We ran PBEsol on Ba<sub>2</sub>Ag<sub>2</sub>BiAs (P-6m2) (superlattice period 1 + 1) and found that its ΔE<sub>f</sub> is -0.71 eV per atom. We ran PBE on ordered Ga<sub>0.5</sub>In<sub>0.5</sub>As<sub>0.5</sub>Sb<sub>0.5</sub> (R3m) (remark: doubtful: it includes the strain energy of another functional's geometry) and found that its ΔE<sub>f</sub> is -0.20 eV per atom. We ran PBEsol on Ti2AlBi (No. 51) (remark: doubtful: it includes the strain energy of another functional's geometry) and found that its ΔE<sub>f</sub> is -0.10 eV per atom. When a freestanding sheet of Bi<sub>2</sub>Se<sub>2</sub>Te (two monolayers in the same orientation, selenium above selenium) is calculated with LAK, the electron affinity (EA) is 4.44 eV. When millerite (nickel sulphide) is calculated with PET-OMat-S (machine-learned potential), the V/N is 13.8 Å³ per atom. When it is measured, the volume is 13.96 Å³/atom (diffraction). When ordered In<sub>0.5</sub>Al<sub>0.25</sub>Ga<sub>0.25</sub>P<sub>0.25</sub>As<sub>0.75</sub> (R3m) (superlattice period 1 + 1) is calculated with HSE06, the calculated E<sub>gap</sub> is 0.72 eV. When a freestanding sheet of WSSe (bilayer, parallel stacking, S over Se) is calculated with HSE06 (remark: doubtful), the electron affinity (EA) is 3.12 eV. We ran PET-OMAD-S+D3(BJ) (machine-learned potential) on LiGaSeS (P2/c) (superlattice period 2 + 2) and found that its compression modulus is 61 GPa.